Calculated properties

* YAl3O6 (R-3): MACE-MPA-0+D3(BJ) (machine-learned potential) (remark: without LO-TO splitting) highest phonon wavenumber at q = 0 (without LO–TO splitting) 685 cm-1
* CrSb2 (chromium diantimonide) (Fdd2), +1.5% (010) biaxial strain: r2SCAN meta-GGA density of states within about 0.4 eV of the Fermi energy 0.268 states/eV per atom, largest atomic spin magnetic moment 3.165 Bohr magnetons [observed: unstrained CrSb2 (marcasite/loellingite type, Pnnm): ordered moment 1.94 μB (for Cr, 4 K, neutron diffraction)]
* Pb2HfZrO6 (P4/mmm), pressure: 5 GPa: PET-OMat-S (machine-learned potential) atomic volume 14.1 Å³ per atom
* Mo4S7Se (P3m1), pressure: 4 GPa: MACE-MPA-0+D3(BJ) (machine-learned potential) atomic volume 17.2 Å³ per atom
* CaFeO2 (P4/mmm): r2SCAN meta-GGA atomic volume 11.9 Å³ per atom [observed: volume 12.69 Å³/atom (diffraction)]
* rock salt caesium hydride: GGA-PBEsol (remark: without LO-TO splitting) highest phonon wavenumber at q = 0 (without LO–TO splitting) 402 cm-1
* RhCuAl4 (P4/mmm): MACE-MPA-0 (machine-learned potential) compression modulus 111 GPa
* hexagonal cadmium(II) telluride: GGA-PBE directionally averaged hole effective mass (harmonic mean) 0.173 m₀, polycrystalline shear modulus in the Voigt-Reuss-Hill approximation 12.92 GPa, polycrystalline Young's modulus (Hill) 34.52 GPa, C11 53.14 GPa, C12 28.25 GPa [observed: CdTe (F-43m): hole mass 0.72 m_e, shear modulus 13.9 GPa (polycrystal), Young's modulus 36.5 GPa]
* TaTi3Si4 (Pmmm): GGA-PBE density of states within about 0.2 eV of the Fermi energy 0.598 states/eV per atom
* HfTaVC2 (R3m): PET-OMat-S (machine-learned potential) compression modulus 217 GPa
* Ge5Si9 (Cm), +3.6% shear strain between [001] and [010]: PW91 theoretical minimum direct band gap 1.023 eV
* Li6HgCl8 (Fm-3m): MACE-MPA-0 (machine-learned potential) compression modulus 33 GPa
* Ga6NP5 (C222), -1.2% (001) biaxial strain: GGA-PBE directionally averaged hole effective mass (harmonic mean) 0.198 m₀, strain energy per atom 2.607 meV atom⁻¹, avg. in-plane stress (+ = tension) -1.817 GPa
* VFe2Al (Fm-3m), ε_[001] = -4.5%, uniaxial: DFT-LDA atomic volume 10.7 Å³ per atom
* ScAsSe2Te, sheet: GGA-PBE theoretical VBM–CBM gap 1.17 eV
* Zn3S2Te (I-4m2): DFT-LDA atomic volume 21.1 Å³ per atom
* Zn2HfSnO6 (R3), -0.5% uniaxial strain along [11-20]: GGA-PBEsol atomic volume 11.4 Å³ per atom
* sudburyite (palladium monoantimonide), pressure: 1 GPa: GGA-PBEsol theoretical VBM–CBM gap 0.00 eV [observed: PdSb (B8_1, P63/mmc) at ambient pressure: band gap 0 eV (a metal, no gap)]
* stannite-type copper manganese tin sulfide, +0.75% (001) biaxial strain: GGA-PBEsol lattice parameter a 5.468 angstrom, cell parameter along the c axis 10.59 angstrom, calculated density 4.498 g/cc, average nearest-neighbour interatomic distance 2.315 angstrom, minimum first-shell coordination distance d_min of S 2.285 angstrom, longest S bond length in the first coordination shell 2.457 angstrom [observed: unstrained Cu2MnSnS4 (I-42m): a = 5.52, c = 10.812 Å (295 K, powder XRD); unstrained Cu2MnSnS4 (tetragonal, I-42m): density 4.343 g/cm³ (X-ray density)]
* MoRe2O9 (P4/mmm), -1% (100) biaxial strain: MACE-MPA-0 (machine-learned potential) atomic volume 13.6 Å³ per atom
* TaSiC2 (P63mc): SevenNet-l3i5 (machine-learned potential) lowest q = 0 optical phonon frequency ν_opt (minus sign if imaginary) 59.08 cm-1
* Ti3Si3N8 (P-6): MACE-MPA-0 (machine-learned potential) compression modulus 122 GPa
* MoSe2 (molybdenum(IV) selenide), sheet: DFT-LDA theoretical VBM–CBM gap 1.58 eV
* double perovskite caesium silver indium bromide (Fm-3m): GGA-PBE atomic volume 35.2 Å³ per atom